Computed values

rock-salt chromium nitride, on the lattice of VN | r2SCAN | D(E) averaged from about 0.2 eV below to about 0.2 eV above E_F 0.433 states/eV per atom | mean magnitude of the group velocity on the Fermi surface 2.504 10⁵ m/s | spin polarization near the Fermi level 75.97 % | maximum site-projected spin moment 2.827 μ_B [measured: unstrained CrN (Fm-3m): ordered moment 2.4 μB (for Cr, in the orthorhombic phase below the Néel point, by neutron diffraction)]
rhombohedral europium manganese oxide (EuMnO2) (No. 166) | r2SCAN+rVV10 (remark: not the ground state; doubtful) | D(E) averaged from about 0.2 eV below to about 0.2 eV above E_F 0.606 states/eV per atom | spin polarization near the Fermi level 65.69 %
tetragonal TlSbGe2N4 (No. 82) | PBEsol | D(E) averaged from about 0.2 eV below to about 0.2 eV above E_F 0.434 states/eV per atom
As3Se2S (P-3m1) | PBEsol | D(E) averaged from about 0.2 eV below to about 0.2 eV above E_F 0.544 states/eV per atom
hexagonal diamond Sn (P63/mmc) | PBE | D(E) averaged from about 0.2 eV below to about 0.2 eV above E_F 0.053 states/eV per atom
cubic lanthanum iron telluride (LaFeTe3) (No. 221) | SCAN | D(E) averaged from about 0.2 eV below to about 0.2 eV above E_F 1.204 states/eV per atom | spin polarization near the Fermi level -62.48 % | maximum site-projected spin moment 2.955 μ_B
Sr2TiRuO6 (I4/m) | PBE (remark: doubtful) | D(E) averaged from about 0.2 eV below to about 0.2 eV above E_F 0.248 states/eV per atom | maximum site-projected spin moment 1.369 μ_B
monoclinic platinum tungsten sulfide (PtWS4) (No. 10) | vdW-DF-cx | D(E) averaged from about 0.2 eV below to about 0.2 eV above E_F 0.475 states/eV per atom
Sn2HfRuO6 (Fm-3m) | SCAN (remark: doubtful: the run may have ended in a false, metastable or unconverged electronic or spin state) | D(E) averaged from about 0.2 eV below to about 0.2 eV above E_F 0.593 states/eV per atom | maximum site-projected spin moment 0.001 μ_B
orthorhombic platinum tin silicide (Pt2SnSi) (No. 31) | r2SCAN | D(E) averaged from about 0.2 eV below to about 0.2 eV above E_F 0.266 states/eV per atom
hexagonal platinum germanide (Pt2Ge) (No. 194) | PBEsol | D(E) averaged from about 0.2 eV below to about 0.2 eV above E_F 0.552 states/eV per atom
trigonal zirconium hafnium nitride (Zr2HfN3) (No. 164) | PBE | D(E) averaged from about 0.2 eV below to about 0.2 eV above E_F 0.302 states/eV per atom
tetragonal intermetallic Mg5LaY4 (No. 123) | r2SCAN | D(E) averaged from about 0.2 eV below to about 0.2 eV above E_F 1.143 states/eV per atom
AuAgHg2 (Fm-3m) | r2SCAN | D(E) averaged from about 0.2 eV below to about 0.2 eV above E_F 0.309 states/eV per atom | mean magnitude of the group velocity on the Fermi surface 11.71 10⁵ m/s
rutile tungsten dioxide | r2SCAN | D(E) averaged from about 0.2 eV below to about 0.2 eV above E_F 0.259 states/eV per atom
rhombohedral tin germanide (SnGe) (No. 166) | r2SCAN (remark: doubtful: the k-mesh, or the interpolation on it, may be too coarse) | D(E) averaged from about 0.2 eV below to about 0.2 eV above E_F 0.016 states/eV per atom